Calculated properties

SCAN+rVV10 run on lithium mercury bromide Li2HgBr4 in I-4, tetragonal finished: cell volume per atom = 28 Å³ per atom
PBEsol run on intermetallic TiAgZn2 in P4/mmm, tetragonal finished: cell volume per atom = 15 Å³ per atom
PET-MAD-S 1.6 (machine-learned potential) run on Ti2Nb3MoSi2 in C2 finished: cell volume per atom = 16 Å³ per atom
MACE-MPA-0 (machine-learned potential) run on intermetallic Co5Pt6Ni in Immm, orthorhombic finished: cell volume per atom = 14 Å³ per atom
HSE06 run on AgBr3Cl3Cs2Pb in Fmm2, orthorhombic finished: cell volume per atom = 34 Å³ per atom
r2SCAN run on Y3CBi in P4/mbm finished: cell volume per atom = 24 Å³ per atom
r2SCAN+rVV10 run on sodium lutetium oxide NaLuO2 in R-3m, rhombohedral finished: cell volume per atom = 13 Å³ per atom
PET-OMat-S+D3(BJ) (machine-learned potential) run on Al4As6In4NP in I-42m, tetragonal finished: cell volume per atom = 23 Å³ per atom
SG4 run on LaCuGa3 in Fmm2 finished: cell volume per atom = 19 Å³ per atom; vs lab value: LaCuGa3 (I4mm): volume 19.17 Å³/atom (293 K, diffraction)
r2SCAN run on calcium palladium germanide CaPdGe in P2_1/c, monoclinic finished: cell volume per atom = 21 Å³ per atom
rVV10 run on Ga2STe in P6_3mc, hexagonal finished: cell volume per atom = 27 Å³ per atom
HSE12s+SOC run on Ta4NbMo2 in Cmmm finished: cell volume per atom = 18 Å³ per atom